According to HSE, AlAs7Ga2In4 (C2, monoclinic) has a cell length a of 13.25 angstrom, a cell length b of 5.917 angstrom, a lattice parameter c of 9.332 angstrom, a calculated density of 5.271 g/cm3, a mean nearest-neighbor separation of 2.515 angstrom and a β angle of the conventional unit cell of 97.99 deg.

According to HSE06+D3, C5H10N2O7P2 (P-1, triclinic) (external pressure of 2 GPa) has a cell length a of 8.011 angstrom, a cell length b of 8.122 angstrom, a lattice parameter c of 8.327 angstrom, a calculated density of 2.082 g/cm3, a mean nearest-neighbor separation of 1.154 angstrom and a shortest center-to-vertex distance in the C coordination polyhedron of 1.074 angstrom. In the lab, C5H10N2O7P2 (P-1) shows a = 8.422, b = 8.604, c = 8.182 Å (298 K, powder X-ray diffraction, on the paper's own axes).

At the r²SCAN level, Mg7MnO8 (P4/mmm, tetragonal) (+1% strain applied along the [110] axis) shows a cell length a of 4.252 angstrom, a lattice parameter c of 8.443 angstrom, a calculated density of 3.840 g/cm3, a mean nearest-neighbor separation of 2.093 angstrom, a shortest center-to-vertex distance in the O coordination polyhedron of 2.040 angstrom and a distance from O to its farthest first-shell neighbor of 2.182 angstrom.

According to HSE, GeSi2 (P-3m1, trigonal) (ε_biax = -2.4% in the (0001) plane) has a cell length a of 3.788 angstrom, a lattice parameter c of 19.39 angstrom, a calculated density of 3.552 g/cm3, a mean nearest-neighbor separation of 2.343 angstrom, a shortest center-to-vertex distance in the Ge coordination polyhedron of 2.348 angstrom and a distance from Ge to its farthest first-shell neighbor of 2.449 angstrom.